Simulation summary

HSE12 gives ordered Ta2Ge0.5Si0.5 [I422] a calculated band gap of 0.00 eV.

rVV10 gives alpha-As2Te3 [C2/m] (remark: without LO-TO splitting) a highest zone-center phonon of 181 cm⁻¹. Measurements on it find a highest zone-centre phonon of 200 cm⁻¹ (alpha, monoclinic, powder, 300 K, Raman spectroscopy).